## Bi2Te3 (R-3m, #166)
HSE06@PBE results
computed band gap: 0.54 eV
measured: band gap 0.15 eV (0 K)

## ScAuGe (P6_3mc, #186)
DFT (r2SCAN) results
lattice constant a: 4.325 Å
lattice constant c: 6.916 Å
measured: a = 4.308, c = 6.846 Å (X-ray diffraction)

## FePd (R-3m, #166), (11-20) surface plane, 5.4 Å film
DFT (PBE) results
work function: 4.43 eV

## Al5GaAs4Sb2 (Cm, #8)
PET-OMat-S (machine-learned potential) results
longitudinal speed of sound in a polycrystal: 5.130 km/s
transverse speed of sound in a polycrystal: 2.960 km/s
elastic Debye temperature: 331.9 K

## Si, (001) surface plane, 21.7 Å film, hydrogen-capped
DFT (PBE) results
ionization energy: 4.80 eV

## Si3GeSn2 (I-4m2, #119)
PBE0@PBE results
computed smallest direct gap: 1.369 eV

## Sn2ZrPtS4Se4, free-standing 2D crystal
DFT (PBE) results
computed widest gap near the Fermi level: 0.740 eV
computed gap between filled and empty levels: 0.740 eV

## RuCo2 (C2/m, #12)
DFT (PBEsol) results
volume: 11.4 Å³/atom

## Mo2SSe3 (P3m1, #156), neutral Se vacancy (site 1 of 3), 24-atom cell, from the pure elements
PBE+D3(BJ) results
defect formation energy: 3.00 eV

## Ag
DFT (PBEsol) results
volume: 16.6 Å³/atom
measured: volume 17.05 Å³/atom (293 K, diffraction)

## ZrTiSi2 (Pmn2_1, #31), (100) surface plane, 5.6 Å film
DFT-LDA results
density of states within about 0.2 eV of the Fermi level: 0.569 states/eV per atom

## hexagonal Pt2Si
LAK results
remark: doubtful: it includes the strain energy of another functional's geometry
energy of formation: -0.60 eV/atom
measured: Pt2Si (I4/mmm): formation enthalpy -190 kJ/mol (298.15 K, calorimetry)

## In2AlPAs2 (Cm, #8), neutral In vacancy, 30-atom cell
DFT (PBEsol) results
remark: doubtful
net spin moment of the cell: 0.247 μB
largest spin moment on one atom: 0.044 μB

## alpha-WP2, neutral W vacancy, 36-atom cell, P-rich
PET-OMat-S (machine-learned potential) results
defect formation energy: 1.32 eV

## SnSSe (Pmn2_1, #31), free-standing 2D crystal, 1 layer
PET-OMat-S+D3(BJ) (machine-learned potential) results
cleavage energy: 0.34 J/m2

## Zr4CrN5 (Immm, #71)
PET-OMat-S (machine-learned potential) results
shear modulus (Hill average): 125.7 GPa
Young's modulus (Hill average): 319.5 GPa
Poisson's ratio (Hill average): 0.271
longitudinal speed of sound in a polycrystal: 7.568 km/s
transverse speed of sound in a polycrystal: 4.244 km/s
elastic Debye temperature: 621.5 K

## NbSiC2 (P3m1), P substituting for Si (site 1 of 3), 1 in 9
AM05 results
density of states within about 0.4 eV of the Fermi level: 0.373 states/eV per atom

## MgV2O6 (C2/m)
CHGNet 0.3.0 (machine-learned potential) results
volume: 13.9 Å³/atom
measured: volume 11.28 Å³/atom (diffraction)

## Cd4As2S (P3m1, #156), (11-20) surface plane, 8.9 Å film
PET-OMat-S (machine-learned potential) results
surface energy: 0.15 J/m2

## KRb3NiHgO4 (Amm2, #38)
SevenNet-l3i5 (machine-learned potential) results
bulk modulus: 26 GPa

## NaAgO2 (C2/m, #12), (100) surface plane, 11.2 Å film
DFT (PBEsol) results
ionization energy: 5.53 eV

## Sc4Ir7Si6 (Im-3m, #229)
DFT (r2SCAN) results
lattice constant a: 8.023 Å

## TaNbS2Se2 (P3m1, #156), Br at the Se position (site 1 of 4), 8.33% Br
PBE+D3(BJ) results
remark: doubtful
density of states within about 0.4 eV of the Fermi level: 0.650 states/eV per atom

## Li3Sb (Fm-3m), neutral Sb vacancy, 64-atom cell, Li-rich
MACE-MPA-0 (machine-learned potential) results
defect formation energy: 0.51 eV

## GaBSb2 (P3m1, #156), neutral B vacancy (site 1 of 2), 32-atom cell
DFT (r2SCAN) results
density of states within about 0.4 eV of the Fermi level: 0.129 states/eV per atom

## TiRu2NbO8 (Cmm2), neutral Nb-on-Ru antisite (site 1 of 2), 24-atom cell
DFT (PBEsol) results
mean outward shift of the defect site's first shell of neighbours: 0.021 Å
largest shift of a host atom: 0.239 Å

## Co2ZrSi2 (I4/mmm, #139), (100) surface plane, 7.4 Å film
DFT-LDA results
work function: 4.75 eV

## Fe2PCl (P4mm), sheet, 1 layer
rev-vdW-DF2 results
remark: doubtful
cleavage energy: 0.45 J/m2

## HfTiSi2 (P2_1/m, #11), (010) surface plane, 7.4 Å film
DFT (PBEsol) results
work function: 3.83 eV

## BaAg2O2 (I4_1/amd, #141), neutral Ba vacancy, 30-atom cell
PBEsol0 results
computed widest gap near the Fermi level: 2.691 eV
computed gap between filled and empty levels: 0.868 eV

## GaTe (R3m, #160), free-standing 2D crystal, 2 layers
optB88-vdW results
mean electron mass: 0.28 m_e

## WMoSi4 (P4/mmm, #123), (101) surface plane, 8.9 Å film
PW91 results
remark: doubtful: it includes the strain energy of another functional's geometry
surface energy: 2.10 J/m2